Simulation summary

L10 AuCu (space group P4/mmm), +2% (001) biaxial strain; PBEsol (remark: without LO-TO splitting); top zone-centre optical mode: 213 cm^-1
LiCuAl2 (space group P-3m1); PBE (remark: without LO-TO splitting); top zone-centre optical mode: 422 cm^-1
ordered Hf0.5Zr0.5C (space group P4/mmm); r2SCAN (remark: without LO-TO splitting); top zone-centre optical mode: 567 cm^-1
LaSc2BiO6 (space group R3); PBEsol (remark: without LO-TO splitting); top zone-centre optical mode: 665 cm^-1
lithium indate (space group R-3m); MACE-MPA-0 (machine-learned potential) (remark: without LO-TO splitting); top zone-centre optical mode: 781 cm^-1
ZrPt2NiSi4 (space group Pm); PBEsol (remark: without LO-TO splitting); top zone-centre optical mode: 409 cm^-1
TaV2C2Si (space group P3m1); PET-OMat-S (machine-learned potential) (remark: without LO-TO splitting); top zone-centre optical mode: 667 cm^-1
zinc tin antimonide (space group P-4m2); optB88-vdW (remark: without LO-TO splitting); top zone-centre optical mode: 194 cm^-1
PtS2 (space group P-3m1), +1% biaxial strain in the (0001) plane; GFN1-xTB (tight binding) (remark: without LO-TO splitting); top zone-centre optical mode: 265 cm^-1 [experiment: PtS2 (P-3m1): highest zone-centre phonon 343 cm⁻¹ (film, Raman)]
K2CuGaCl6 (space group Fm-3m); SevenNet-0 (machine-learned potential) (remark: without LO-TO splitting); top zone-centre optical mode: 279 cm^-1
CdHgSTe (space group P3m1); PBE (remark: without LO-TO splitting); top zone-centre optical mode: 239 cm^-1
monoclinic hafnium(IV) oxide, 9 GPa; PBEsol (remark: without LO-TO splitting); top zone-centre optical mode: 781 cm^-1 [experiment: HfO2 (P21/c) at ambient pressure: highest zone-centre phonon 773 cm⁻¹ (Raman scattering)]
CdI2-type platinum(IV) selenide; PBE+D3(BJ) (remark: without LO-TO splitting); top zone-centre optical mode: 216 cm^-1
spinel cadmium gallium oxide (space group Fd-3m), +0.5% (001) biaxial strain; PBEsol (remark: without LO-TO splitting); top zone-centre optical mode: 691 cm^-1
NaAlGe (space group F-43m); r2SCAN (remark: without LO-TO splitting); top zone-centre optical mode: 276 cm^-1
LaAgO3 (space group P63cm); MACE-MPA-0 (machine-learned potential) (remark: doubtful; without LO-TO splitting); top zone-centre optical mode: 571 cm^-1
CdI2-type palladium ditelluride, 6 GPa; PBE (remark: without LO-TO splitting); top zone-centre optical mode: 190 cm^-1
alpha-trisilicon tetranitride (space group P31c); r2SCAN (remark: without LO-TO splitting); top zone-centre optical mode: 1037 cm^-1 [experiment: highest zone-centre phonon 1034 cm⁻¹ (powder, Raman spectroscopy at room temperature)]
coesite (silicon(IV) oxide), -4.5% (001) biaxial strain; PBEsol (remark: without LO-TO splitting); top zone-centre optical mode: 1293 cm^-1 [experiment: unstrained SiO2 (rutile (stishovite), P42/mnm): highest zone-centre phonon 967 cm⁻¹ (Raman scattering)]
BiAlPAs (space group P3m1), at the lattice parameters of InAlPAs; PBEsol (remark: without LO-TO splitting); top zone-centre optical mode: 442 cm^-1
β-moly disilicide; PBE (remark: without LO-TO splitting); top zone-centre optical mode: 406 cm^-1 [experiment: MoSi2 (I4/mmm): highest zone-centre phonon 440 cm⁻¹ (Raman scattering)]
PTaBr8 (space group P2/m); r2SCAN+D3(BJ)-ATM (remark: without LO-TO splitting); top zone-centre optical mode: 259 cm^-1
CsKO (space group F-43m), ε_biax = +1.6% in the (111) plane, all other strains zero; LDA (remark: without LO-TO splitting); top zone-centre optical mode: 184 cm^-1
Hg2AsF (space group R3m); SevenNet-0 (machine-learned potential) (remark: doubtful: it relaxed to a cell whose proportions differ from the given one's by over 8%; without LO-TO splitting); top zone-centre optical mode: 186 cm^-1
YSc2F9 (space group Cmmm); PET-MAD-S 1.6 (machine-learned potential) (remark: without LO-TO splitting); top zone-centre optical mode: 627 cm^-1
Al2GeSiO7 (space group Cm); r2SCAN (remark: without LO-TO splitting); top zone-centre optical mode: 1125 cm^-1
cadmium(II) telluride (space group P6222); PBEsol (remark: without LO-TO splitting); top zone-centre optical mode: 170 cm^-1 [experiment: CdTe (F-43m): highest zone-centre phonon 141 cm⁻¹ (Raman scattering)]
2H-WSe2 (space group P63/mmc); optB88-vdW (remark: without LO-TO splitting); top zone-centre optical mode: 295 cm^-1 [experiment: highest zone-centre phonon 310 cm⁻¹ (resonant Raman scattering)]
Zr2SSe3 (space group P-3m1); PBE+D3(BJ) (remark: without LO-TO splitting); top zone-centre optical mode: 320 cm^-1
B3 zinc monoxide, -1.5% (111) biaxial strain; Tersoff (force field) (remark: without LO-TO splitting); top zone-centre optical mode: 677 cm^-1 [experiment: ZnO (P63mc): highest zone-centre phonon 552 cm⁻¹ (the silent B1 mode, at 10 K, by inelastic neutron scattering, on a single crystal)]
BaAg2ZrTe4 (space group Cmm2), 4 GPa; MACE-MPA-0 (machine-learned potential) (remark: doubtful: it relaxed to a cell whose proportions differ from the given one's by over 8%; without LO-TO splitting); top zone-centre optical mode: 238 cm^-1
O3-type NaCrS2 (space group R-3m); PBEsol (remark: without LO-TO splitting); top zone-centre optical mode: 322 cm^-1